DFT results

nickel oxide (Fm-3m), +1.6% biaxial strain in (001), no Poisson relaxation by rigid-ion Morse (force field) (remark: not the ground state) -> energy relative to the unstrained cell 6.306 meV/atom, mean in-plane stress, positive in tension 6.511 GPa
A15 V3Au (Pm-3n), +1% uniaxial strain along [110] by BLYP -> theoretical band gap 0.00 eV; vs experiment: unstrained V3Au (A15, Pm-3n): band gap 0 eV (a metal, no gap)
Ta7Cu6 (R-3m) by PET-MAD-S 1.6 (machine-learned potential) -> energy of formation 0.01 eV/atom
Ag2CuAl (P4/mmm) by SCAN+rVV10 -> density of states within about 0.2 eV of the Fermi level 0.275 states/eV per atom, mean Fermi velocity 11.84 10⁵ m/s
InGaSTe (Ima2) by PET-OMat-S (machine-learned potential) -> volume 29.3 Å³/atom
VTiNbS6 (Cm) by TM -> density of states within about 0.2 eV of the Fermi level 0.387 states/eV per atom, spin polarisation near the Fermi level 6.12 %, largest spin moment on one atom 1.063 μB
Zr4Mo7Ge6 (Im-3m) by MACE-MPA-0 (machine-learned potential) -> energy of formation -0.31 eV/atom
ScTaO4 (Cmmm) by DFT (PBEsol) -> lattice constant a 6.660 Å, lattice constant b 6.852 Å, lattice constant c 3.112 Å, density 6.780 g/cm³, mean distance to the nearest neighbour 1.997 Å, shortest distance from Sc to its first shell of neighbours 2.074 Å
CH4N2Se (P-421m) by HSE06+D3 -> volume 13.9 Å³/atom
Au3VS3Te (R3m) by DFT (r2SCAN) -> hole mass (harmonic mean over directions) 0.631 m_e, shear modulus (Hill average) 15.53 GPa, Young's modulus (Hill average) 40.49 GPa, elastic constant C11 59.01 GPa, elastic constant C12 24.39 GPa
Ba3Ni2Ge4O14 (C2) by PBE+U -> energy of formation -2.27 eV/atom
Ta3Fe (Pm-3n) by hybrid DFT (HSE06) -> Poisson's ratio (Hill average) 0.347, longitudinal speed of sound in a polycrystal 4.694 km/s, transverse speed of sound in a polycrystal 2.270 km/s, elastic Debye temperature 301.6 K
AgAl (Cmmm) by WC (remark: doubtful: it includes the strain energy of another functional's geometry) -> energy of formation 0.05 eV/atom
MgZn5Se6 (P-62m) by SG4 -> volume 22.3 Å³/atom
gallium(II) sulfide (R-3m), at p = 2 GPa by r2SCAN+D3(BJ) -> theoretical band gap 1.75 eV; vs experiment: GaS (3-layer polytype, R-3m): band gap 2.55 eV (film, room-temperature photoluminescence)
Ca4La4Sb3As (Amm2) by DFT (PBEsol) -> energy of formation -0.91 eV/atom
CdCr2VO6 (R3), ordering with R3 symmetry, 75% of pairs unlike by PBEsol+DMFT -> largest lasting moment of a d shell in the paramagnet 2.906 μB, largest instantaneous moment of a d shell 3.057 μB
HgTlN3O6 (R3) by HSE06+BSE -> binding energy of the lowest direct exciton 1.639 eV
HfPt2S2Se4 (P3m1), -1.6% biaxial strain in the (0001) plane by rev-vdW-DF2 -> theoretical band gap 0.16 eV
CoNi5 (P-62m), under biaxial strain of -1% in the (0001) plane by TM -> density of states within about 0.2 eV of the Fermi level 1.395 states/eV per atom, spin polarisation near the Fermi level -78.55 %, largest spin moment on one atom 1.847 μB
MgNbCu2 (Fm-3m) by DFT (PBEsol) -> density of states within about 0.2 eV of the Fermi level 0.544 states/eV per atom, mean Fermi velocity 4.257 10⁵ m/s, shear modulus (Hill average) 59.87 GPa, Young's modulus (Hill average) 156.4 GPa, elastic constant C11 178.3 GPa, elastic constant C12 113.0 GPa
Sr2LuO3F (P4/nmm), using the Sr2ScO3F cell parameters by hybrid DFT (HSE06) -> theoretical band gap 4.71 eV
Li2CdSiS2Se2 (Fmm2) by hybrid DFT (HSE06) -> median energy of the optical transitions 7.421 eV
La2Au4Zn2AlGa (C222), shear strain of +3.6% between the [100] and [010] directions by optB88-vdW (remark: doubtful: the k-mesh, or the interpolation on it, may be too coarse) -> density of states within about 0.2 eV of the Fermi level 0.662 states/eV per atom
RbPdAu3C6N6 (P312), on the lattice of KPdAu3C6N6 by vdW-DF3-opt2 -> theoretical band gap 0.00 eV
MgCu5S5Se (P3m1) by DFT (PBEsol) -> volume 18.1 Å³/atom
tin disulfide (R-3m), under biaxial strain of +1.5% in the (10-10) plane by vdW-DF -> mean electron mass 0.56 m_e
CrNi2 (Pnma) by hybrid DFT (HSE06) -> density of states within about 0.4 eV of the Fermi level 0.633 states/eV per atom
tellurium hexafluoride (Im-3m), at p = 6 GPa by PET-OMat-S+D3(BJ) (machine-learned potential) -> elastic constant C11 151.3 GPa, elastic constant C12 13.42 GPa, elastic constant C44 -6.34 GPa
CaMgGe (P-62m) by DFT (r2SCAN) (remark: doubtful: the gap is so narrow that the bands may be crossed or inverted) -> theoretical band gap 0.07 eV
ReFeRhGe (F-43m) by hybrid DFT (HSE06) (remark: doubtful: the cell is unstable against strain in DFT) -> bulk modulus 218 GPa
ScInSi2 (P-3m1) by AM05 -> density of states within about 0.2 eV of the Fermi level 0.344 states/eV per atom